Calculated properties

DFT (PBE) predicts that Ba2MoWO8 (I-4) has a calculated VBM–CBM gap of 4.14 eV. DFT (PBEsol) predicts that the tetragonal yttrium oxide Y2O3 (001) surface (#114) (film thickness 8.8 Å) has a calculated VBM–CBM gap of 2.41 eV. As measured, bulk Y2O3 (Ia-3) has a band gap of 5.5 eV. DFT (LDA) predicts that the hexagonal MoSi2 (11-20) surface (film thickness 8.4 Å) has a calculated VBM–CBM gap of 0.00 eV. DFT (PBEsol) predicts that trigonal Si6SnGe5 (#157) has a calculated VBM–CBM gap of 0.26 eV. revPBE+D3(BJ) gives a 2D sheet of trigonal In2SeS (#164) (N = 3 layers) a calculated VBM–CBM gap of 1.07 eV. AM05 gives rhombohedral CsRbPtCl3Br3 (#160) a calculated VBM–CBM gap of 1.66 eV. DFT (PBE) gives orthorhombic Ti8CN3 (#21) a calculated VBM–CBM gap of 0.00 eV. HSE06@PBE gives the wurtzite ZnTe (11-20) surface (#186) (film thickness 4.3 Å) a calculated VBM–CBM gap of 3.57 eV. Experimentally, ZnTe (P63mc) has an optical gap of 3.13 eV (nanostructure, 1.5 nm, (11-20) face, UV-Vis absorption).